Computed values

With PBEsol, we obtain for In$_4$AgNi$_3$ in P4/mmm (P4/mmm order with 33% unlike pairs) an average volume per atom of 16.0 Å3/atom.
With r2SCAN, we obtain for Zn$_6$RhMn in Fm$\bar{3}$m an average volume per atom of 13.6 Å3/atom.
With PET-OMat-S (machine-learned potential), we obtain for AuLuSi in P$\bar{6}$m2 (+0.75% uniaxial strain along [0001]) an average volume per atom of 19.3 Å3/atom. When unstrained AuLuSi (P-6m2) is measured, the volume is 18.79 Å³/atom (diffraction).
With PBEsol, we obtain for Mg$_3$Cd$_2$S$_3$Se$_2$ in Imm2 an average volume per atom of 24.7 Å3/atom.
Calculations on BiInHf$_6$ in Pm$\bar{3}$ with r2SCAN yield an average volume per atom of 21.9 Å3/atom.
With revTPSS, we obtain for InScY$_6$N$_8$ in P2/m an average volume per atom of 14.0 Å3/atom.
Calculations on rhombohedral KNbO3 in R3m (-1% biaxial strain in the (10-10) plane) with PBEsol yield an average volume per atom of 12.7 Å3/atom. In the lab, unstrained KNbO3 (P4mm) shows a volume of 12.98 Å³/atom (diffraction).
With PET-OMat-S (machine-learned potential), we obtain for RuSr$_3$O$_6$ in C2/m (-1% uniaxial strain along [100]) an average volume per atom of 15.0 Å3/atom.
With PET-OMAD-S (machine-learned potential), we obtain for Li$_5$PS$_4$Cl$_2$ in Amm2 (-1.5% uniaxial strain along [010]) an average volume per atom of 17.9 Å3/atom.
With PBEsol, we obtain for AlSiO$_3$ in P$\bar{3}$1m (+2% uniaxial strain along [1-100]) an average volume per atom of 10.9 Å3/atom.
Calculations on Al$_7$NAs$_6$ in R3m with PBEsol yield an average volume per atom of 21.0 Å3/atom.
Calculations on Pd$_2$PtCoSi$_5$ in P3m1 (+3% uniaxial strain along [0001]) with HSE06 yield an average volume per atom of 15.2 Å3/atom.